Computed values

HSE run on orthorhombic FeNb3Ru2Ti6 (Cmmm, #65), -4.5% [100] uniaxial strain finished: calculated band gap = 0.00 eV
SCAN run on cubic AgBiBr6Cs2 finished: mean electron mass = 0.29 m_e
r²SCAN run on Rh3CuZn4 (Cmcm) finished: density = 9.984 g/cm³, mean distance to the nearest neighbour = 2.562 Å, lattice constant a = 5.977 Å, lattice constant b = 11.81 Å, lattice constant c = 5.974 Å, mean distance from the Rh site to its first shell of neighbours = 2.654 Å
HSE run on CsCl-type OSr finished: calculated band gap = 4.28 eV; vs measured: OSr (NaCl type, Fm-3m): band gap = 6.0 eV (approximate)
DFT-LDA run on monoclinic CuN2O8Sr2 (C2/m, #12) (remark: doubtful: it includes the strain energy of another functional's geometry) finished: energy of formation = -1.50 eV/atom
rev-vdW-DF2 run on Ta3B2 (P4/mbm) finished: energy of formation = -0.68 eV/atom
MACE-MPA-0 (machine-learned potential) run on tetragonal Ni5S2Sn (I4/mmm, #139) (remark: doubtful: it includes the strain energy of another functional's geometry) finished: energy of formation = -0.32 eV/atom
r²SCAN run on L12 Rh3V finished: lattice constant a = 3.774 Å, density = 11.11 g/cm³, mean distance to the nearest neighbour = 2.668 Å; vs measured: a = 3.784 Å (diffraction)
HSE run on orthorhombic Ba2O5Sc2 (Pbam, #55) (remark: doubtful: two programs disagree under PBEsol) finished: shortest distance from Ba to its first shell of neighbours = 2.674 Å
DFT-LDA run on monoclinic FeNiPd2 (P2/m, #10), at 4 gigapascals finished: net moment = 1.06 μB/atom
optPBE-vdW run on cubic Ag3Cd (Pm-3m, #221) finished: density of states within about 0.2 eV of the Fermi level = 0.286 states/eV per atom, mean Fermi velocity = 12.45 10⁵ m/s, shear modulus (Hill average) = 23.66 GPa, Young's modulus (Hill average) = 64.59 GPa, elastic constant C11 = 96.42 GPa, elastic constant C12 = 71.49 GPa
GGA-PBEsol run on orthorhombic Al6Ni3Pt2Ti (Amm2, #38), +0.75% [100] uniaxial strain finished: energy relative to the unstrained cell = 0.268 meV/atom, uniaxial stress, positive in tension = 0.961 GPa
MACE-MPA-0 (machine-learned potential) run on rhombohedral CdHgS5Zn3 (R3m, #160) finished: lowest optical phonon at the zone centre (negative if imaginary) = 24.73 cm⁻¹
r²SCAN run on rhombohedral GePb4S2Se3 (R-3m, #166) finished: volume = 26.8 Å³/atom
vdW-DF run on HfZr3Sb2P2 (P3m1), -1% biaxial strain in the (10-10) plane finished: calculated band gap = 0.00 eV
HISS run on orthorhombic CaNiSi2 (Cmmm, #65) finished: calculated band gap = 0.00 eV
GGA-PBEsol run on MgCdGe2As4 (P1) finished: calculated band gap = 0.21 eV
vdW-DF run on Rh4Cu3Ag2 (Imm2) (remark: doubtful: it includes the strain energy of another functional's geometry) finished: energy of formation = 0.26 eV/atom
HISS run on hexagonal GeMnRu (P6_3/mmc, #194) finished: density of states within about 0.2 eV of the Fermi level = 0.290 states/eV per atom, spin polarisation near the Fermi level = 34.08 %, largest spin moment on one atom = 4.056 μB
GGA-PBEsol run on trigonal N2TeU2 (P-3m1, #164) finished: volume = 18.3 Å³/atom; vs measured: N2TeU2 (I4/mmm): volume = 19.73 Å³/atom (diffraction)
DFT-LDA run on hexagonal C3GaNb4 (P6_3/mmc, #194), (0001) plane strained biaxially by +1.6% finished: calculated band gap = 0.00 eV
optB86b-vdW run on trigonal BaLuO8P2 (P-3m1, #164), (0001) biaxial strain, ε∥ = +2%, ε⊥ = 0 finished: density of states within about 0.4 eV of the Fermi level = 0.817 states/eV per atom
GGA-PBEsol run on rhombohedral Au3SSe3V (R3m, #160) finished: hole mass (harmonic mean over directions) = 0.387 m_e, shear modulus (Hill average) = 16.56 GPa, Young's modulus (Hill average) = 43.31 GPa, elastic constant C11 = 56.90 GPa, elastic constant C12 = 24.24 GPa
GGA-PBEsol run on orthorhombic AlIrMnNi (Pmmm, #47) finished: net moment = 1.09 μB/atom
r²SCAN run on rhombohedral F6PTl (R-3, #148) finished: energy of formation = -2.65 eV/atom
vdW-DF3-opt1 run on SrRu2GeAs (Fmm2), I4mm order finished: calculated band gap = 0.00 eV
GGA-PBEsol run on cubic GeSSr3 (Pm-3m, #221) finished: bulk modulus = 34 GPa
r²SCAN run on trigonal AsSbZn (P3m1, #156), (0001) plane strained biaxially by -3% finished: density of states within about 0.2 eV of the Fermi level = 0.330 states/eV per atom, mean Fermi velocity = 10.30 10⁵ m/s, energy relative to the unstrained cell = 14.74 meV/atom, mean in-plane stress, positive in tension = -3.631 GPa
r²SCAN run on V2TiTa2C5 (R3m) finished: volume = 10.1 Å³/atom
GGA-PBEsol run on Co6Cu2FeNi (Amm2), on the lattice of Co6Pd2FeNi finished: calculated band gap = 0.00 eV
r²SCAN run on γ-TiAl (P4/mmm), +1% uniaxial strain along [001] finished: density of states within about 0.2 eV of the Fermi level = 0.792 states/eV per atom, mean Fermi velocity = 4.103 10⁵ m/s, energy relative to the unstrained cell = 0.777 meV/atom, uniaxial stress, positive in tension = 1.407 GPa
GGA-PBEsol run on hexagonal CNaO5Pu (P6_3/mmc, #194), (11-20) plane strained biaxially by +1.2% finished: mean electron mass = 4.76 m_e